Simulation summary

Within optB86b-vdW, magnesium aluminate spinel [Fd-3m, no. 227] is found to have an elastic constant C33 of 264 GPa, an elastic constant C44 of 144 GPa and an elastic constant C66 of 144 GPa. When it is measured, the C44 is 153 GPa (298 K).

Within r2SCAN0, monoclinic hexaindium heptasulfide [P2_1/m, no. 11] is found to have a formation energy of -0.8 eV per atom.

CuAlTe2 [I-42d] was studied in PBE0, where its theoretical least direct gap equals 2.86 eV. Experiment gives CuAlTe2 (I-42d) a band gap of 2.06 eV (chalcopyrite, 300 K).

Within revPBE, rock-salt sodium chloride [Fm-3m, no. 225] is found to have a bulk modulus of 20 GPa. When it is measured, the bulk modulus is 23.8 GPa (adiabatic).

monoclinic FeK2Ge3Se8 [P2_1, no. 4] was studied in revPBE (remark: it relaxed far from the starting structure), where its spin moment of Fe equals 3.19 μB.

Within PBE, cubic potassium niobate [Pm-3m, no. 221] is found to have a formation energy of -2.5 eV per atom. Experimentally, KNbO3 (orthorhombic perovskite, Amm2) has a formation enthalpy of -1336 kJ/mol, or -2.769 eV/atom (powder, 298 K, oxide melt solution calorimetry with thermochemical cycle).

Within vdW-DF-cx, alpha-phosphorus sesquisulfide is found to have a theoretical least direct gap of 2.27 eV.

rutile tin dioxide [P4_2/mnm, no. 136] was studied in RPBE, where its isotropic shear modulus equals 81.7 GPa, its isotropic Young's modulus equals 209 GPa, its isotropic Poisson's ratio equals 0.278, its elastic constant C11 equals 194 GPa, its elastic constant C12 equals 121 GPa and its elastic constant C13 equals 117 GPa. In experiments on SnO2 (P42/mnm), the shear modulus is 98 GPa (polycrystal, ultrasonic), the Young's modulus is 263 GPa (298 K), the Poisson's ratio is 0.29 (single crystal, Voigt-Reuss-Hill average of ultrasonic elastic constants), the C11 is 261.7 GPa (cassiterite (rutile structure), 298 K), the C12 is 177.2 GPa (single crystal) and the C13 is 155.5 GPa (cassiterite (rutile structure), 298 K).

hexagonal TaPbSe2 [P-6m2, no. 187] was studied in r2SCAN+D4, where its volume equals 24 Å³ per atom. Experiment gives it a volume of 23.96 Å³/atom (diffraction).

Within PBEsol, Eu2ZnGe2OS6 [P-421m] is found to have a formation energy of -1.3 eV per atom.

Within vdW-DF3-opt2, orthorhombic Sn3HgCs2Se8 [P2_12_12_1, no. 19] is found to have a lattice constant a of 7.958 Å, a lattice constant b of 12.511 Å and a lattice constant c of 18.544 Å. In experiments on Sn3HgCs2Se8 (P212121), a = 7.92, b = 12.666, c = 18.538 Å (293 K, diffraction, on the paper's own axes).

Within r2SCAN with spin-orbit coupling, by independent particles and with the shift to HSE06's gap, at 589 nm, beta-CdP2 [P43212] (on the r2SCAN structure) is found to have a refractive index of 3.29 and a birefringence of 0.0986. In the lab, it shows a refractive index of 3.281 (single crystal, at 632.8 nm, along c, 293 K).